Simulation summary

Compound	Space group	Functional	Remark	Energy of formation [eV per atom]	measured
trigonal barium disilicide	-	r²SCAN+D3(BJ)	doubtful: it includes the strain energy of another functional's geometry	-0.43	BaSi2 (Pnma): formation enthalpy -140 kJ/mol (powder, Knudsen effusion vapour pressures)
NaLiZnS2	P3m1	HSE06	-	-1.21	-